r²SCAN+SOC gives PdCoO$_2$ delafossite a volume of 10.2 Å³/atom.

PBEsol+U predicts that Ge1 O4 Ti1 (I$\bar{4}$m2, #119) (-2.4% biaxial strain in the (110) plane) has a volume of 10.8 Å³/atom.

PBEsol gives ordered Mg$_{0.5}$Hg$_{0.5}$Se (P4/mmm, #123) a volume of 21.8 Å³/atom.

PBEsol gives Al1 As1 Ga3 P3 (Cm, #8) a volume of 20.8 Å³/atom.

PET-OMat-S+D3(BJ) (machine-learned potential) predicts that ordered Ga$_{0.25}$Al$_{0.75}$As (P$\bar{4}$3m, #215) (+3% biaxial strain in the (001) plane) has a volume of 23.5 Å³/atom.

PBEsol+D3(BJ) gives As1 Ba1 Hg1 K1 (F$\bar{4}$3m, #216) a volume of 29.0 Å³/atom.

r2SCAN predicts that Ge1 Nb2 Si1 Ti2 (P4mm, #99) has a volume of 16.0 Å³/atom.

r²SCAN+rVV10 gives Br1 S1 Sb1 (C2/m, #12) a volume of 27.1 Å³/atom. In experiments on Br1 S1 Sb1 (Pnma), the volume is 26.75 Å³/atom (diffraction).

PBEsol predicts that K2YbCl4 (I4/mmm) has a volume of 31.2 Å³/atom.

PET-OMat-S (machine-learned potential) gives LaAu2Al (R-3m) (remark: doubtful: it relaxed to a cell whose proportions differ from the given one's by over 8%) a volume of 22.8 Å³/atom.

LAK gives rock-salt ZrN (Fm-3m) (-0.8% biaxial strain in the (111) plane) a volume of 12.3 Å³/atom. Experimentally, unstrained ZrN (Fm-3m) has a volume of 11.99 Å³/atom (diffraction).

PBEsol gives Fe1 Nb1 Ti1 (Imma, #74) a volume of 14.9 Å³/atom.

SCAN+rVV10 predicts that Mg2 O3 Zn1 (I4/mmm, #139) (at 4 GPa) has a volume of 9.1 Å³/atom.

MS-B86bl gives Y3LuB4 (Cm) (-1.6% biaxial strain in the (001) plane) a volume of 17.7 Å³/atom.

vdW-DF3-opt1 predicts that Ni1 Pt1 Sr1 Zn2 (Cmcm, #63) has a volume of 18.1 Å³/atom.

PBEsol+D3(BJ) gives Ca1 Li2 Rb2 Se4 Zn1 (C222, #21) a volume of 24.9 Å³/atom.

r2SCAN predicts that ε-TaN (P$\bar{6}$2m, #189) (+1.6% biaxial strain in the (0001) plane) has a volume of 11.6 Å³/atom. When unstrained TaN (P-62m) is measured, the volume is 11.34 Å³/atom (diffraction).

SevenNet-0 (machine-learned potential) predicts that Au3 Cu3 Hf3 Ti2 Zr1 (Cmm2, #35) has a volume of 17.3 Å³/atom.

AM05 gives Al3 As2 In1 P2 (P3m1, #156) a volume of 22.9 Å³/atom.

AM05 predicts that zircon ScVO$_4$ has a volume of 11.8 Å³/atom. In experiments on ScVO4 (I41/amd), the volume is 11.72 Å³/atom (diffraction).

r²SCAN+rVV10 gives Ca2 F2 Na2 Se1 Te1 (P4mm, #99) a volume of 20.6 Å³/atom.

r2SCAN gives half-Heusler TiIrAs a volume of 17.2 Å³/atom.

LDA gives InCu2Ga3O6 (C2/m) a volume of 11.4 Å³/atom.

PBEsol predicts that H1 P1 Sr1 (R3m, #160) has a volume of 19.9 Å³/atom.